Calculated properties

- InGa2Te3 [C2/m]: HSE06+D3(BJ) calculated energy band gap 1.61 eV
- C3Pb2Ta5 [R-3m]: PET-OMAD-S (machine-learned potential) lowest q = 0 optical phonon frequency ν_opt (minus sign if imaginary) 31.08 cm-1
- N2PbSiTi4 [P2/m]: WC formation energy per atom -1.20 eV per atom
- Mg2Sn5S5Se2 [R3m]: BEEF-vdW (remark: doubtful: it includes the strain energy of another functional's geometry) formation energy per atom -0.69 eV per atom
- CCa4Mn4N3P4 [I4mm]: DFT (PBEsol) elastic stiffness coefficient c13 79.50 GPa, elastic stiffness coefficient c33 267.0 GPa, elastic stiffness coefficient c44 72.87 GPa, maximum site-projected spin moment 1.277 μB, isotropic Poisson ratio (VRH) 0.270, polycrystalline longitudinal elastic wave velocity v_l 7.220 km/s
- Au2Ag2Sn [C2/c]: DFT (r2SCAN) D_calc 13.02 g/cc, avg. NN distance r_NN 2.896 angstrom, length of lattice vector a 10.00 angstrom, b-axis lattice constant 5.262 angstrom, unit cell dimension c 7.627 angstrom, lattice parameter β (conventional cell) 112.3 degrees
- CLu5Se4 [I4/m]: mBEEF electronic DOS in a window of about ±0.2 eV centered on the Fermi energy 0.406 states/eV per atom
- PSiTa [P4/nmm]: HSE12s atomic volume 14.8 Å³ per atom
- O6SrWZr [P312]: PET-OMat-S (machine-learned potential) isotropic shear modulus μ (Hill approximation) 40.44 GPa, E_VRH 105.5 GPa, elastic stiffness coefficient c11 214.5 GPa, elastic stiffness coefficient c12 110.8 GPa, elastic stiffness coefficient c13 47.76 GPa, elastic stiffness coefficient c33 86.51 GPa
- Hg3Pb2S4Se [Imm2]: MS-PBEl (remark: doubtful: it includes the strain energy of another functional's geometry) formation energy per atom -0.14 eV per atom
- MoAu3 [R-3m]: r2SCAN+rVV10 Fermi velocity averaged over the Fermi surface 5.505 10⁵ m/s
- Sr2SnH8 [C2/m]: hybrid DFT (HSE06) shortest bond length from H to its first coordination sphere 1.779 angstrom, maximum first-shell bond length around hydrogen 2.425 angstrom
- rock salt mercuric oxide, pressurized to 16 GPa: AM05 electronic DOS in a window of about ±0.2 eV centered on the Fermi energy 0.350 states/eV per atom, Fermi velocity averaged over the Fermi surface 3.576 10⁵ m/s
- Mg6TiO8 [Fm-3m], +1% uniaxial strain along [001]: hybrid DFT (HSE06) D_calc 3.558 g/cc, avg. NN distance r_NN 2.029 angstrom, shortest bond length from Mg to its first coordination sphere 2.100 angstrom, maximum first-shell bond length around magnesium 2.133 angstrom, mean lateral strain ε_lat -0.260 %
- Mo3ReS6Te2 [Imm2]: r2SCAN+D3(BJ) atomic volume 19.6 Å³ per atom
- Al2As5B4Sb [Cm]: DFT (PBEsol) formation energy per atom 0.11 eV per atom
- Ge3Pb6Sn [I-4m2]: HSEsol calculated energy band gap 0.00 eV
- Hg5Pb2SeTe6 [R3m]: MACE-MPA-0 (machine-learned potential) lowest q = 0 optical phonon frequency ν_opt (minus sign if imaginary) -50.96 cm-1
- LiCrO2 [C2/m]: hybrid DFT (HSE06) maximum site-projected spin moment 2.818 μB [observed: LiCrO2 (R-3m): ordered moment = 2.68 μB (for Cr, give or take 0.13)]
- Ir4Ni5Ru [P3m1]: PET-OMat-S (machine-learned potential) lowest q = 0 optical phonon frequency ν_opt (minus sign if imaginary) 34.21 cm-1
- Br2IK [P63/mmc]: DFT (r2SCAN) electron band mass 0.72 m0
- CdHg3Te4 [I-42m]: SCAN+rVV10 atomic volume 33.9 Å³ per atom
- C6H5FN2 [P-1], at 6 GPa: r2SCAN+D3(BJ) (remark: doubtful) hole effective mass m_h* harmonically averaged over directions 3.205 m0
- O8Si3Sn [C2]: DFT (PBEsol) (remark: doubtful) hole effective mass m_h* harmonically averaged over directions 4.197 m0, isotropic Poisson ratio (VRH) -0.142
- N4UW [P4/mmm], +1% (001) biaxial strain: SevenNet-l3i5 (machine-learned potential) atomic volume 11.2 Å³ per atom
- FeMgPd6 [Cmmm]: vdW-DF2 (remark: doubtful: it includes the strain energy of another functional's geometry) relative energy E_rel (reference: I4mm ordering) 0.114 meV/atom
- CdMgSe3TeZn2 [Pm]: DFT (PBEsol) formation energy per atom -0.65 eV per atom
- GePdS [Pca21], +0.75% (010) biaxial strain: DFT (r2SCAN) optical absorption threshold at 10 per micron 1.002 eV, reflectance (589 nm) 54.28 %, real refractive index (589 nm) 4.927, imaginary part of the refractive index at 589 nm 2.824, real refractive index (193 nm) 1.422, imaginary part of the refractive index at 193 nm 1.756
- CrPt7 [Fm-3m]: OFR2 atomic volume 14.9 Å³ per atom
- titanium disulfide, ultrathin sheet, under an in-plane biaxial strain of +3%: DFT (LDA) (remark: without LO-TO splitting) highest phonon wavenumber at q = 0 (without LO–TO splitting) 364 cm-1
- Al2CdO6Sn [P-3m1], +1% (0001) biaxial strain: MACE-MPA-0+D3(BJ) (machine-learned potential) atomic volume 11.6 Å³ per atom
- Ni4Sc3Zn2 [C2/m]: DFT (PBEsol) Debye temperature from elastic constants 349.8 K